Calculated properties

matlockite-type bismuth(III) oxychloride by r2SCAN+rVV10 → volume per atom 18.6 Å^3/atom; vs observed: volume 18.59 Å³/atom (diffraction)
ZnSnB₂O₆ [R-3, rhombohedral] by r2SCAN+rVV10 → volume per atom 9.6 Å^3/atom
Ni₂GeMoRe₂O₁₄ [P-31c, trigonal] by r2SCAN+U+rVV10 → volume per atom 12.5 Å^3/atom
CuPbO₂ [Imma, orthorhombic] by HSE06 → volume per atom 14.3 Å^3/atom
Bi₂PbIn₄Te [P4mm, tetragonal] by r2SCAN+rVV10 → volume per atom 30.2 Å^3/atom
Ca₈PoS₇ [R-3m, rhombohedral] by r2SCAN → volume per atom 24.4 Å^3/atom
Zr₃O₃N₂ [Cmcm, orthorhombic] by r2SCAN → volume per atom 14.3 Å^3/atom
YLu₂C [P-3m1, trigonal] by r2SCAN+D4 → volume per atom 23.5 Å^3/atom
ZnY₁₈Ca₁₂Ge₁₈ [R-3m, rhombohedral] by r2SCAN → volume per atom 25.6 Å^3/atom
Ac₄TeSeS₄ [Pmma, orthorhombic] by r2SCAN+rVV10 → volume per atom 32.4 Å^3/atom
Sc₁₅AcTe₁₆ [P-3m1, trigonal] by r2SCAN+rVV10 → volume per atom 26.3 Å^3/atom
Cs11Be3Ge4F13 [R3] by r2SCAN → volume per atom 26.2 Å^3/atom
Dion–Jacobson layered perovskite Ta₂LaCsO₇ by r2SCAN → volume per atom 15.8 Å^3/atom
Pt₈Ni₈B [I4/mmm, tetragonal] by r2SCAN → volume per atom 12.9 Å^3/atom
ScTi3Ni3Pt9 [P4/mmm] by r2SCAN → volume per atom 14.4 Å^3/atom
Ti₄Th₃Ac₅N₁₄ [P4mm, tetragonal] by r2SCAN → volume per atom 15.7 Å^3/atom
PdCu2Sn2 [I4/mmm] by r2SCAN+rVV10 → volume per atom 17.2 Å^3/atom
ZnCu₂SrSe₃ [Pnma, orthorhombic] by r2SCAN → volume per atom 21.6 Å^3/atom
Sn₇Co₁₆Fe₈B [Fm-3m, cubic] by r2SCAN → volume per atom 12.8 Å^3/atom
CuTcO4 [I41/a] by r2SCAN+U → volume per atom 13.5 Å^3/atom
Tl₃GeS₃ [C2/m, monoclinic] by vdW-DF3-opt2 → volume per atom 33.5 Å^3/atom
AlCaSi₂ [P-3m1, trigonal] by r2SCANh → volume per atom 21.1 Å^3/atom
La31YCTe23 [P1] by r2SCAN+rVV10 → volume per atom 31.1 Å^3/atom
bismuth sesquioxide [Cmcm, orthorhombic] by HSE06 → volume per atom 18.6 Å^3/atom; vs observed: Bi2O3 (P-421c): volume 16.88 Å³/atom (diffraction)
Zn₂Pd₃Ti [P2/m, monoclinic] by r2SCAN → volume per atom 14.5 Å^3/atom
AlNi₄Si₃ [R3, rhombohedral] by r2SCAN → volume per atom 11.3 Å^3/atom
ordered Mg₀.₅Cd₀.₅O [Pna2₁, orthorhombic] by r2SCAN → volume per atom 13.8 Å^3/atom
Sn₁₁RhGe₃SbO₃₂ [C2/m, monoclinic] by r2SCAN → volume per atom 11.4 Å^3/atom
hafnium(III) nitride [P6₃/mmc, hexagonal] by r2SCAN+rVV10 → volume per atom 11.5 Å^3/atom; vs observed: HfN (Fm-3m): volume 11.53 Å³/atom (diffraction)
RbNaIn2Te4 [P4/mcc] by r2SCAN+rVV10 → volume per atom 33.2 Å^3/atom
TaW8Sb15O48 [P1] by r2SCANh → volume per atom 14.1 Å^3/atom
SnHg₂Se₄ [I-4, tetragonal] by r2SCAN+rVV10 → volume per atom 28.2 Å^3/atom; vs observed: volume 27.55 Å³/atom (diffraction)